With GW (G0W0@PBE), we obtain for rock-salt strontium monotelluride a computed smallest direct gap of 3.489 eV. In experiments on it, the smallest direct gap is 3.6 eV (optical spectroscopy).
Calculations on Ga2InPSb2 [I-4m2, No. 119] (on the lattice of InGa2PAs2) with LDA (remark: doubtful: the gap is so narrow that the bands may be crossed or inverted) yield a computed smallest direct gap of 0.089 eV.
Calculations on cubic tripotassium antimonide with HSE06@PBE yield a computed smallest direct gap of 1.448 eV. As measured, it has a band gap of 1.4 eV (cubic, p-type photocathode).
Calculations on half-Heusler SnPdTi [F-43m, No. 216] with GLLB-SC yield a computed smallest direct gap of 1.401 eV.